Task: estimate the PBE+D3(BJ) result for a nanosheet of TaSTe in R3m (thickness of 5 layers).
Answer: density of states within about 0.2 eV of the Fermi level 0.730 states/eV per atom

Q: What does r2SCAN give for the (010) facet of Pb$_{3}$Sn$_{2}$S$_{5}$ in C2/m (thickness t = 5.8 Å)?
A: The mean distance to the nearest neighbour is 2.603 Å, the distance between the film's outermost nuclei is 2.921 Å and the shortest distance between two atoms is 2.540 Å.

Q: What does SevenNet-0+D3(BJ) (machine-learned potential) give for SnO$_{2}$ in P3$_{1}$21?
A: The volume is 16 Å³ per atom.
As measured, SnO2 (P42/mnm) has a volume of 11.92 Å³/atom (diffraction).

Task: estimate the HSE06@PBE result for Na6S5O in P3.
Answer: theoretical widest gap near the Fermi level 2.251 eV and theoretical gap between filled and empty levels 2.251 eV

Task: estimate the PBEsol result for the (010) facet of WMoO$_{4}$ in Cmmm (thickness t = 10.5 Å).
Answer: mean distance to the nearest neighbour 1.939 Å, distance between the film's outermost nuclei 9.898 Å and shortest distance between two atoms 1.860 Å

Task: estimate the PBEsol result for a neutral Fe vacancy in FePI in Pmn21 (24-atom cell) (remark: doubtful: the moment doesn't fit the electron count, so bands are partly filled on this k-mesh).
Answer: net spin moment of the cell 1.653 μB and largest spin moment on one atom 0.302 μB

Q: What does RPBE give for a neutral Si antisite on the Ge site in GeSi$_{3}$ in Pmm2 (+1% equibiaxial strain in (100) ∥ cubic {110}, supercell size: 32 atoms)?
A: The theoretical widest gap near the Fermi level is 0.439 eV and the theoretical gap between filled and empty levels is 0.439 eV.

Q: What does RPBE give for the (11-20) facet of CoZnAsBr in R3m (thickness t = 3.5 Å) (remark: doubtful: it includes the strain energy of another functional's geometry)?
A: The surface energy is 0.1 J/m².

Q: What does BLYP give for beta-AlGaO3 in C2/m (remark: doubtful: it includes the strain energy of another functional's geometry)?
A: The formation energy is -2.5 eV per atom.

Task: estimate the r2SCAN result for Sb substituting for Sn in SnGe2Te3 in Cm (1 in 4).
Answer: substitution energy 1.1 eV

Task: estimate the PBEsol result for SnGe$_{5}$N$_{8}$ in Pm.
Answer: electron effective mass 0.22 electron masses

Q: What does PBE give for zinc-blende AlP?
A: The volume is 21 Å³ per atom.

Q: What does PET-OMAD-S (machine-learned potential) give for the (110) facet of rock-salt SrTe (thickness t = 14.0 Å)?
A: The surface energy is 0.6 J/m².

Task: estimate the GW (G₀W₀@PBE) result for MgGeO3 in R32.
Answer: theoretical band gap 4.8 eV
As measured, MgGeO3 (Pbca) has an optical gap of 5.68 eV (polycrystal, 295 K, diffuse reflectance).

Task: estimate the r2SCAN+D3(BJ) result for Mo4Se3S5 in Cm.
Answer: theoretical widest gap near the Fermi level 0.931 eV and theoretical gap between filled and empty levels 0.931 eV

Task: estimate the MACE-MPA-0 (machine-learned potential) result for CoNiCu in Imm2.
Answer: volume 11 Å³ per atom

Q: What does PBE give for Li$_{2}$MnCoP$_{2}$ in P-4m2 (remark: doubtful)?
A: The density of states within about 0.4 eV of the Fermi level is 0.519 states/eV per atom.

Q: What does RPBE give for Pb$_{2}$HfTiO$_{6}$ in Cm?
A: The theoretical widest gap near the Fermi level is 2.517 eV and the theoretical gap between filled and empty levels is 2.517 eV.

Q: What does revPBE give for CaCu$_{4}$Pt in P-6m2?
A: The density of states within about 0.4 eV of the Fermi level is 0.312 states/eV per atom and the energy of mixing from CaCu5 and CaPt5 in the P6/mmm structure is -106.8 meV/atom.

Q: What does PBE give for BaTaS3 in P63/mmc?
A: The lattice constant a is 6.935 Å and the lattice constant c is 5.733 Å.
When it is measured, a = 6.846, c = 5.744 Å (hexagonal, BaVS3 type).

Task: estimate the PBE result for the (010) facet of HfTiSi$_{2}$ in P2$_{1}$/m (thickness t = 7.4 Å).
Answer: density of states within about 0.2 eV of the Fermi level 0.612 states/eV per atom

Q: What does optB86b-vdW give for the (001) facet of HfPtSi in Pnma (thickness t = 18.7 Å)?
A: The work function is 4.4 eV.

Task: estimate the r2SCAN result for Ga on the Zn site in MgCdZnTe$_{3}$ in P3m1 (1 out of 4) (remark: doubtful: the moment doesn't fit the electron count, so bands are partly filled on this k-mesh).
Answer: net spin moment of the cell 0.556 μB and largest spin moment on one atom 0.130 μB

Q: What does LDA give for Li$_{2}$SrGeS$_{4}$ in I-42m?
A: The formation energy is -1.4 eV per atom.

Task: estimate the HSE06 result for the (11-20) facet of wurtzite InN in P6$_{3}$mc (thickness t = 9.0 Å).
Answer: theoretical smallest direct gap 1.150 eV
Experimentally, bulk InN (P63mc) has a band gap of 0.7 eV (approximate).

Q: What does PBE give for Zn on the Si site in B20 MnSi (doped with 25% zinc)?
A: The density of states within about 0.4 eV of the Fermi level is 0.761 states/eV per atom, the spin polarisation near the Fermi level is -10.85 %, the net spin moment of the cell is 5.666 μB and the largest spin moment on one atom is 1.500 μB.

Task: estimate the r2SCAN result for HfTiGe2O8 in Immm.
Answer: mean electronic relative permittivity 4.847 and long-wavelength refractive index (mean over directions) 2.202

Task: estimate the r2SCAN result for a neutral Sc vacancy (site 1 of 2) in Sc$_{4}$AlN$_{5}$ in C2/m (30-atom host supercell) (remark: doubtful: the moment doesn't fit the electron count, so bands are partly filled on this k-mesh).
Answer: net spin moment of the cell 1.295 μB and largest spin moment on one atom 0.235 μB

Task: estimate the r2SCAN result for La$_{3}$AgGeS$_{7}$ in P6$_{3}$.
Answer: volume 23 Å³ per atom

Task: estimate the PET-OMAD-S (machine-learned potential) result for the (001) facet of SnF$_{2}$ in P4$_{1}$2$_{1}$2 (thickness t = 15.0 Å).
Answer: surface energy 0.3 J/m²

Task: estimate the rev-vdW-DF2 result for a sheet of BAs in P63/mmc (3 layers).
Answer: cleavage energy 0.3 J/m²

Task: estimate the MACE-MPA-0 (machine-learned potential) result for the (010) facet of PbSi$_{3}$CGe$_{3}$ in Cm (thickness t = 3.8 Å).
Answer: surface energy 0.7 J/m²